alpha-stannous oxide (P4/nmm), (001)-plane biaxial strain: -1.5% by PBE+D3(BJ) → density of states within about 0.2 eV of the Fermi level 0.055 states/eV per atom, energy relative to the unstrained cell 4.166 meV/atom, mean in-plane stress, positive in tension -2.565 GPa
bismuth arsenide (BiAs) (P63/mmc) by revPBE → volume 28.5 Å³ per atom
Pb2Sn2Se3S (I4/mmm), at 2 GPa by DFT (r2SCAN) → volume 26.8 Å³ per atom
Ti2Cl3I3 (Amm2), -1% uniaxial strain along [100] by PBE+D3(BJ) (remark: doubtful) → density of states within about 0.2 eV of the Fermi level 0.563 states/eV per atom, spin polarisation near the Fermi level 49.71 %
Co3Ag3Sb2 (P4mm) by PET-OMat-S (machine-learned potential) (remark: without LO-TO splitting) → highest zone-center phonon 201 cm⁻¹
FeCo (R-3m) by revTPSS → calculated band gap 0.00 eV; vs measured: FeCo (phase not stated): band gap 0 eV (metallic, no gap)
TaNbSe2S2I4, 2D sheet, in-plane uniaxial ε = +1.5%, ⊥ shortest lattice translation by DFT-PBE → electron affinity 3.62 eV
HfSSe (C2/m), under +0.75% shear between [010] and [001] by PET-OMAD-S+D3(BJ) (machine-learned potential) (remark: without LO-TO splitting) → highest zone-center phonon 307 cm⁻¹
NbSiC2 (P3m1), +2% biaxial strain in the (0001) plane, other dimensions held by LAK → calculated band gap 0.00 eV
CoNi2Sn6 (I4/mmm) by WC+SOC → density of states within about 0.2 eV of the Fermi level 0.440 states/eV per atom
AlSc2N3 (P-3m1) by DFT-PBE → elastic Debye temperature 882.2 K
CuPt-ordered GaAs0.5Sb0.5 (R3m), with the lattice vectors of Al2AsSb by DFT (LDA) → lowest optical phonon at the zone centre (negative if imaginary) 52.02 cm⁻¹
HfZrSiGeTe8, 2D sheet, uniaxial Δa/a0 = +2% at fixed transverse dimensions, with a the shortest lattice vector by DFT-PBE → electron affinity 4.03 eV
ordered Si0.5Ge0.25Sn0.25 (P3m1), (0001)-plane biaxial strain: +2% by SevenNet-0 (machine-learned potential) (remark: without LO-TO splitting) → highest zone-center phonon 336 cm⁻¹
ordered PbSe0.2Te0.8 (I4/mmm) by DFT (r2SCAN) → volume 33.8 Å³ per atom
AsSbSeTe2 (Imm2) by DFT (r2SCAN) → volume 28.5 Å³ per atom
MoSTe (P-3m1) by PBE+D3(BJ) → calculated band gap 0.00 eV
BaMnIrAs2 (I-4m2) by DFT-PBE → volume 21.5 Å³ per atom
Ru3PtNi3Ge4 (P3m1), (0001)-plane biaxial strain: -1.5% by MACE-MPA-0 (machine-learned potential) → energy relative to the unstrained cell 5.782 meV/atom, mean in-plane stress, positive in tension -4.252 GPa
R8 elemental silicon (R-3), (0001)-plane biaxial strain: +1% by DFT-PBE → volume 18.5 Å³ per atom; vs measured: unstrained Si (Fd-3m): volume 20.02 Å³/atom (diffraction)
orthorhombic tridymite (silicon dioxide) (C2221) by MACE-MPA-0 (machine-learned potential) → volume 15.8 Å³ per atom; vs measured: volume 15.08 Å³/atom (diffraction)
NaHg2 (P6/mmm) by DFT-PBEsol → resistivity times mean free path, ρλ (along c) 9.798 10⁻¹⁶ Ω m²
Ba2CaReO6 (Fm-3m), at 3 GPa by DFT-PBEsol → lattice constant a 8.251 Å, density 7.059 g/cm³, mean distance to the nearest neighbour 2.139 Å, mean distance from the Re site to its 6 nearest neighbours 1.903 Å; vs measured: Ba2CaReO6 (Fm-3m) at ambient pressure: a = 8.371 Å (295 K)
AgAl (P-6m2), -1% biaxial strain in the (0001) plane by DFT-PBE → density of states within about 0.2 eV of the Fermi level 0.232 states/eV per atom, mean Fermi velocity 10.04 10⁵ m/s
CsLiCu2Br6 (I-4m2), at 1.5 GPa by DFT-PBEsol → volume 25.4 Å³ per atom
Ni4AgCuSn2 (P4/mmm), under +1.5% shear between [100] and [001] by PET-OMAD-S (machine-learned potential) → energy relative to the unstrained cell 0.883 meV/atom, shear stress 1.396 GPa
TiSiO4 (F-43m) by DFT-PBEsol → shear modulus (Hill average) 25.68 GPa, Young's modulus (Hill average) 71.74 GPa, elastic constant C11 138.5 GPa, elastic constant C12 104.6 GPa, elastic constant C44 33.90 GPa
ordered Cd0.5Zn0.5Te (P-4m2), uniaxially strained by -0.8% along [001] by DFT-PBEsol → volume 30.7 Å³ per atom
ordered WS0.5Te1.5 (P-3m1) by rev-vdW-DF2 → density 9.253 g/cm³, mean distance to the nearest neighbour 2.637 Å, lattice constant a 3.438 Å, lattice constant c 27.43 Å, mean distance from the W site to its 6 nearest neighbours 2.660 Å
KBaTi2O6 (P4/mmm) by DFT (LDA) → volume 12.0 Å³ per atom
W3MoS2Se6 (Pm), uniaxially strained by +3% along [010] by PBE+D3(BJ) → longest distance from Mo to its first shell of neighbours 2.542 Å, mean transverse strain -0.531 %
ordered Mg0.75Zn0.25O (C2/m), (001)-plane biaxial strain: -1.2% by vdW-DF-C09 → volume 9.4 Å³ per atom